Simulation summary

Formula, Space group, Case, Functional, Remark, Result, measured
Nb2Se3, P21/m, +3% shear strain between [001] and [010], DFT (PBEsol), -, DOS within ~0.2 eV of EF 0.441 states/eV per atom; strain-induced change in total energy 3.033 meV atom⁻¹; tangential stress 1.653 GPa, -
Sc₃Rh₂Pt, #123, "-3% biaxial strain in (001), no Poisson relaxation", r2SCAN meta-GGA, "doubtful: the k-mesh, or the interpolation on it, may be too coarse", "DOS within ~0.2 eV of EF 0.375 states/eV per atom; strain-induced change in total energy 35.12 meV atom⁻¹; average in-plane normal stress (+ tensile, − compressive) -11.81 GPa", -
BaCu2Se2, Pnma, -, evGW@r2SCAN, -, theoretical Eg (direct) 1.279 eV; median energy of optical transitions 4.673 eV, band gap 1.63 eV (diffuse reflectance)
AuRh₇, #225, -, r2SCAN meta-GGA, -, cell volume per atom 14.2 Å3/atom, -
Zr₂AuGa₃, #166, -, SCAN, -, theoretical bandgap energy 0.00 eV, -
tetragonal SrSnO3, I4/mcm, at 6 GPa, HSE06+BSE, -, reflectivity R(λ = 589 nm) 11.18 %; index of refraction at 589 nm 2.005, -
Cu₂HgPbS₂Te₂, #42, -, DFT (PBEsol), -, cell volume per atom 25.8 Å3/atom, -
Cs₃In₃As₂, #166, -, r2SCAN meta-GGA, -, cell volume per atom 35.3 Å3/atom, -
SeO2, C2/c, -, rev-vdW-DF2, doubtful: it relaxed to a cell whose proportions differ from the given one's by over 8%, cell volume per atom 15.2 Å3/atom, "SeO2 (P42/mbc): volume 14.65 Å³/atom (173 K, diffraction)"
Ta₄Os₂NiPdSn₄, #82, -, MACE-MPA-0 (machine-learned potential), -, min. optical phonon freq. at Γ (imag. as negative) 76.63 1/cm, -
NaAlSTe, #24, -, DFT-LDA, doubtful: it includes the strain energy of another functional's geometry, ΔHf -0.95 eV atom⁻¹, -
Zr₂WNb₂C₅, #166, -, r2SCAN+SOC, -, DOS within ~0.4 eV of EF 0.295 states/eV per atom, -